| Crystal | Symmetry | System | Functional | Remark | Enthalpy of formation [eV atom⁻¹] | observed |
|---|---|---|---|---|---|---|
| Cd2HgS3 | P3m1, #156 | - | PET-OMat-S (machine-learned potential) | - | -0.47 | - |
| BeCdHgSe3 | P3m1, #156 | - | LDA | doubtful: it includes the strain energy of another functional's geometry | -0.40 | - |
| ZrTaS2Se2 | Pm, #6 | - | LDA | doubtful: it includes the strain energy of another functional's geometry | -1.24 | - |
| CrMo3C2N2 | P-6m2, #187 | - | PBEsol | - | -0.37 | - |
| MgAl2O4 spinel | Fd-3m | - | SevenNet-0 (machine-learned potential) | - | -3.01 | formation enthalpy -549.5 kcal/mol, or -3.404 eV/atom (spinel, 298.15 K, activity-corrected Al-Mg melt equilibrium) |
| ilmenite-type ZnGeO3 | R-3, #148 | - | PBE | - | -1.55 | - |
| TlGaS2 | P3m1, #156 | - | r2SCAN+D4 | - | -0.48 | - |
| Li4SeSO8 | P-1, #2 | - | SevenNet-0 (machine-learned potential) | - | -1.70 | - |
| In2HfSiO7 | Cm, #8 | - | LAK | doubtful: it includes the strain energy of another functional's geometry | -2.77 | - |
| rhombohedral CdSnO3 | - | - | MACE-MPA-0+D3(BJ) (machine-learned potential) | - | -1.67 | - |
| B4C | Cm, #8 | - | MACE-MPA-0 (machine-learned potential) | - | -0.07 | B4C (R-3m): formation enthalpy -71 kJ/mol (298 K) |
| In4Ga3P6As | Cm | - | r²SCAN | doubtful: it includes the strain energy of another functional's geometry | -0.41 | - |
| In2SnPb | I-42d, #122 | - | PBEsol | - | 0.06 | - |
| BaSr2Ti3O9 | P-3m1, #164 | - | PBEsol | doubtful: it includes the strain energy of another functional's geometry | -3.26 | - |
| InAl7N4P4 | Cm | - | PBEsol | - | -0.72 | - |
| MgZnCd4O6 | Cm | - | PBE | - | -1.33 | - |
| Sb4Se3Te3 | C2/m | - | SCAN | doubtful: it includes the strain energy of another functional's geometry | -0.16 | - |
| In3Ga5Se8 | Cm | sheet, 1 layer | PBE+D3(BJ) | - | -0.46 | - |
| VB | Fm-3m | - | PBE | - | -0.43 | VB (Cmcm): formation enthalpy -0.71768 eV/atom (298 K) |
| Hf2ZrTiN4Br4 | Fmm2 | - | MACE-MPA-0+D3(BJ) (machine-learned potential) | - | -1.78 | - |
| Ge9Si | R3m, #160 | - | PET-OMat-S (machine-learned potential) | - | 0.01 | - |
| zinc-blende SiGe | F-43m, #216 | - | r²SCAN | doubtful: it includes the strain energy of another functional's geometry | 0.02 | - |
| BiTaNbGe2Sb | Imm2, #44 | - | PET-OMat-S (machine-learned potential) | - | -0.13 | - |
| HfSiO4 | P2_1, #4 | - | PBE | doubtful: it includes the strain energy of another functional's geometry | -3.02 | HfSiO4 (hafnon (zircon structure), I41/amd): formation enthalpy -2050.6 kJ/mol, or -3.5422 eV/atom (298 K, drop solution calorimetry) |
| Ge2BiSb3Te8 | Pm | sheet, 1 layer | r²SCAN | doubtful: it includes the strain energy of another functional's geometry | -0.10 | - |
| GeSb2Se2Te2 | R3m, #160 | - | PET-OMAD-S (machine-learned potential) | doubtful: it includes the strain energy of another functional's geometry | -0.03 | - |
| CeSiO4 | I4_1/amd, #141 | - | PBE | - | -3.11 | formation enthalpy -1972 kJ/mol (powder, 298 K, oxide melt solution calorimetry) |
| YRh5 | P6/mmm, #191 | - | PBEsol | - | -0.26 | - |
| Si8GeC7 | Pm | - | PET-MAD-S 1.6 (machine-learned potential) | - | 0.39 | - |
| VS2 | R-3m, #166 | atomically thin sheet, 1 layer | r²SCAN | doubtful: it includes the strain energy of another functional's geometry | -0.98 | - |
| Nb2Al5Ga | C222, #21 | - | PBE | - | -0.41 | - |
| Mn2CuAuIn8 | P422, #89 | - | MS2 | not the ground state; doubtful: it includes the strain energy of another functional's geometry | -0.02 | - |